First-principles data

crystal	symmetry	system	theory	volume [Å^3/atom]	observed
ε-FeSi-type nickel monosilicide	-	+2% biaxial strain in the (001) plane	LDA	11	unstrained NiSi (Pnma): volume = 12.10 Å³/atom (diffraction)
Ti2CrN3	Immm	-	PBEsol	9	-
Li3Hg	Fm-3m	+1.6% biaxial strain in the (110) plane	PBEsol	17	unstrained Li3Hg (Fm-3m): volume = 17.65 Å³/atom (diffraction)
CsLiCaF4	P4/mmm	-	PBE	21	-
KNbS3	R3m	-	PBEsol	23	-
WMoSe4	P-6m2	+3% biaxial strain in the (0001) plane	vdW-DF-cx	22	-
BiAuNiSn	P3m1	-	r2SCAN	21	-
Ba3Zr3In2C2	P-4m2	-	rev-vdW-DF2	26	-
NaCl-type sodium hydride	-	-1% biaxial strain in the (001) plane	SCAN	13	unstrained NaH (Fm-3m): volume = 14.53 Å³/atom (diffraction)
HfZrC2	P4/mmm	+0.5% uniaxial strain along [001]	PBE	13	-
ordered Hf0.5Zr0.25Ti0.25N	Cm	+1.5% biaxial strain in the (001) plane	PET-MAD-S 1.6 (machine-learned potential)	12	-
IrPtSi2	P21/m	-1.5% biaxial strain in the (100) plane	PET-MAD-S 1.6 (machine-learned potential)	14	-
ordered Ir2Si0.5Ge0.5	P-6m2	-	PBEsol	14	-
MnFe2Co4Ni5	Pmmm	+1.2% uniaxial strain along [001]	MEAM (force field)	11	-
θ-aluminum(III) oxide	C2/m	-	r2SCAN	9	volume = 9.37 Å³/atom (diffraction)
Hf2NiCu	Amm2	+1% biaxial strain in the (001) plane	PBEsol	16	-
ordered Cd0.4Zn0.6S0.8Se0.2	R3m	at 1 GPa	Stillinger-Weber (force field)	22	-
TiWN	P4/nmm	-	PBEsol	12	-
CuHgSBr	Pmma	+3% biaxial strain in the (100) plane	PET-MAD-S 1.6 (machine-learned potential)	25	unstrained CuHgSBr (Pmma): volume = 23.77 Å³/atom (diffraction)
B2 rubidium fluoride	-	-	MACE-MPA-0 (machine-learned potential)	21	RbF (Fm-3m): volume = 22.43 Å³/atom (diffraction)
NaLiTaNbO6	C2	-1% biaxial strain in the (100) plane	PBE	13	-
ordered Zr0.5Hf0.5O2	P-4m2	-	PET-OMat-S (machine-learned potential)	11	-
rhombohedral dibismuth triselenide	-	-	PET-OMAD-S+D3(BJ) (machine-learned potential)	27	volume = 28.38 Å³/atom (diffraction)
NiAs-type palladium monoantimonide	-	-	PET-OMat-S (machine-learned potential)	21	volume = 20.10 Å³/atom (diffraction)